tetragonal LiMnFe₂S₄ in I4̄2m, no. 121 by r2SCAN meta-GGA => computed band gap E_g 0.14 eV
orthorhombic UAu₂Si in Cmcm, no. 63 by r2SCAN meta-GGA => computed band gap E_g 0.00 eV
KLiSi2 in I-42d by HSE06 hybrid DFT => computed band gap E_g 1.79 eV
monoclinic SmTl₉ in C2/m, no. 12 by r2SCAN meta-GGA (remark: 4f levels left out) => computed band gap E_g 0.00 eV
monoclinic RbTaCl₆ in C2/c, no. 15 by HSEsol => computed band gap E_g 3.98 eV
trigonal HfTi₂O₆ in P312, no. 149 by r2SCANh => computed band gap E_g 3.23 eV
Tl2ThCl6 in Fm-3m by HSE06 hybrid DFT => computed band gap E_g 5.16 eV
tetragonal Co₂AsO₆ in P4₂/mnm, no. 136 by DFT (PBE) => computed band gap E_g 0.00 eV
orthorhombic FeCoIr₂ in Pmma, no. 51 by r2SCAN meta-GGA => computed band gap E_g 0.00 eV
Bi2O3 in R-3c by HSE06 hybrid DFT => computed band gap E_g 3.16 eV; vs lab value: Bi2O3 (α, monoclinic, P21/c): band gap = 2.85 eV
rhombohedral SrCaNb₂O₆ in R3, no. 146 by DFT (PBEsol) => computed band gap E_g 0.00 eV
FeTa3O6 in P63/mcm by DFT (PBE) => computed band gap E_g 0.00 eV
monoclinic Mn₂Cl₅ in P2₁, no. 4 by r2SCAN+U+rVV10 => computed band gap E_g 0.70 eV
KAg3Se2 in C2/m by DFT (PBE) => computed band gap E_g 0.00 eV; vs lab value: optical gap = 1.0 eV (roughly, an indirect gap, at an unstated temperature, by UV–vis spectroscopy)
hexagonal Cs₂OsO₄ in P6̄2m, no. 189 by r2SCAN meta-GGA => computed band gap E_g 1.18 eV
ilmenite NaBiO₃ in R3̄, no. 148 by HSE06 hybrid DFT => computed band gap E_g 2.68 eV; vs lab value: band gap = 2.6 eV